r2SCAN run on TiPt6Si4 (space group P-6m2) finished: volume = 15.0 Å³ per atom
HSEsol run on CrPdFe4 (space group F-43m) finished: volume = 13.5 Å³ per atom
HSE06 run on SrPd2SiAs (space group I4mm) finished: volume = 18.9 Å³ per atom
r2SCAN run on Au5Cu3 (space group P4/mmm) finished: volume = 15.3 Å³ per atom
PBEsol run on CaMnAgGe2 (space group F222) finished: volume = 18.9 Å³ per atom
r2SCAN run on CsTlSe (space group P4/nmm) finished: volume = 39.0 Å³ per atom
r2SCAN run on Mg2Zn2STe3 (space group Pmm2), +1% axial strain in the [100] direction finished: volume = 28.5 Å³ per atom
HSE06 run on KHgF (space group P4/nmm) (remark: doubtful: it relaxed to a cell whose proportions differ from the given one's by over 8%) finished: volume = 27.2 Å³ per atom
optB88-vdW run on Ca3Sn2PbTe6 (space group C2/m) finished: volume = 33.0 Å³ per atom
r2SCAN run on ordered PbSe0.5Te0.5 (space group P-6m2) finished: volume = 39.6 Å³ per atom
HSE06 run on D03 Fe3Ge finished: volume = 12.7 Å³ per atom [observed: Fe3Ge (P63/mmc): volume = 12.21 Å³/atom (diffraction)]
HSE06 run on Na2CdHfSe2Te2 (space group Fmm2) finished: volume = 34.7 Å³ per atom
r2SCAN run on Mg2LiCuV2O8 (space group Amm2) finished: volume = 10.8 Å³ per atom
HISS run on Ge2Si5C (space group Pmm2) finished: volume = 17.7 Å³ per atom
r2SCAN run on LaZnSn2Si (space group I4mm) finished: volume = 24.1 Å³ per atom
PET-OMAD-S (machine-learned potential) run on Sr2GeSe4 (space group Ama2), (001) in-plane biaxial strain of -2.25% finished: volume = 27.3 Å³ per atom [observed: unstrained Sr2GeSe4 (Ama2): volume = 28.70 Å³/atom (diffraction)]
PBEsol run on Ga3Al2Bi4Sb (space group P1) finished: volume = 31.2 Å³ per atom
PBEsol run on AgZn2AlO4 (space group I-42m) finished: volume = 12.1 Å³ per atom
SCAN run on BaCa2P2 (space group P-3m1), -1.5% axial strain in the [11-20] direction finished: volume = 30.7 Å³ per atom
r²SCAN+SOC run on ordered In2.5Ga0.5S4 (space group I-4), at a pressure of 6 GPa finished: volume = 20.0 Å³ per atom
MACE-MPA-0 (machine-learned potential) run on DyRuSi3 (space group I4mm) finished: volume = 17.3 Å³ per atom
MACE-MPA-0 (machine-learned potential) run on TaIrCoAl (space group R3m), (110) in-plane biaxial strain of -2% finished: volume = 14.0 Å³ per atom
optB88-vdW run on TiIrAl3 (space group P3m1) finished: volume = 17.1 Å³ per atom
r²SCAN+rVV10 run on YCoBN (space group P4/nmm) finished: volume = 11.1 Å³ per atom
rev-vdW-DF2 run on rock-salt HgO (space group Fm-3m) (remark: doubtful: two programs disagree under rev-vdW-DF2) finished: volume = 14.6 Å³ per atom [observed: HgO (Imm2): volume = 16.13 Å³/atom (diffraction)]
rigid-ion Morse (force field) run on BaZrO3 (space group I4/mcm), (001) in-plane biaxial strain of +1.5% (remark: doubtful) finished: volume = 15.1 Å³ per atom [observed: unstrained BaZrO3 (Pm-3m): volume = 14.73 Å³/atom (diffraction)]
TM run on BaNi3Li2 (space group P6/mmm) finished: volume = 15.2 Å³ per atom
PET-OMAD-S (machine-learned potential) run on Ni3C (space group R-3c), (10-10) in-plane biaxial strain of +2% finished: volume = 9.6 Å³ per atom
HSE06 run on Fr4CuBr3 (space group Cmmm) finished: volume = 53.5 Å³ per atom
r2SCAN run on MgSnF6 (space group R-3) finished: volume = 13.4 Å³ per atom
PBEsol run on ordered In0.5Ga0.5Te (space group P4/mmm), at a pressure of 1.5 GPa finished: volume = 26.3 Å³ per atom
HSE06 run on ScInAlN3 (space group P3m1) finished: volume = 10.7 Å³ per atom